PBE predicts that InNO4 (space group #154) (-3% strain along the [11-20] axis, no transverse cell relaxation) (remark: doubtful) has a hole mass (harmonic mean over directions) of 6.830 m_e. r²SCAN gives ZnIn2Te4 (space group I-4) (at 1.5 GPa) a hole mass (harmonic mean over directions) of 0.234 m_e. WC gives rhombohedral bismuth ferrite (+3.6% biaxial strain in (0001), no Poisson relaxation) a hole mass (harmonic mean over directions) of 3.390 m_e and a largest spin moment on one atom of 3.629 μB. Experiment gives BiFeO3 (R3c) an ordered moment of 3.9 μB (for Fe, give or take 0.2, including the spin that spreads onto neighbouring oxygen, at 5 K, by inelastic neutron scattering, on a single crystal). optB88-vdW gives W3MoS8 (space group #44) ((001) plane strained biaxially by -0.8%) a hole mass (harmonic mean over directions) of 0.629 m_e. PBEsol gives Al3Ga2InN6 (space group #156) (under +3.38% shear between [1-100] and [0001]) a hole mass (harmonic mean over directions) of 0.669 m_e, an energy relative to the unstrained cell of 3.378 meV/atom and a shear stress of 2.762 GPa. r²SCAN+D3(BJ)-ATM predicts that Al2Ga4P3As3 (space group P1) has a hole mass (harmonic mean over directions) of 0.228 m_e. rVV10 predicts that CdSn3O4 (space group #99) has a hole mass (harmonic mean over directions) of 0.930 m_e. PBEsol predicts that Al2AsSb (space group #216) ((001) plane strained biaxially by -1%) has a hole mass (harmonic mean over directions) of 0.189 m_e, an energy relative to the unstrained cell of 1.549 meV/atom and a mean in-plane stress, positive in tension of -0.938 GPa. PBE gives chromium vanadate-III (-1% strain applied along the [001] axis) (remark: doubtful) a hole mass (harmonic mean over directions) of 1.882 m_e. PBEsol predicts that Re2AuNaO8 (space group #82) (under 6 GPa) (remark: doubtful) has a hole mass (harmonic mean over directions) of 3.716 m_e. WC predicts that YInAlN3 (space group P3m1) (-2% biaxial strain in the (0001) plane) has a hole mass (harmonic mean over directions) of 0.677 m_e. PBE predicts that TiSiC2 (space group #186) has a hole mass (harmonic mean over directions) of 0.688 m_e.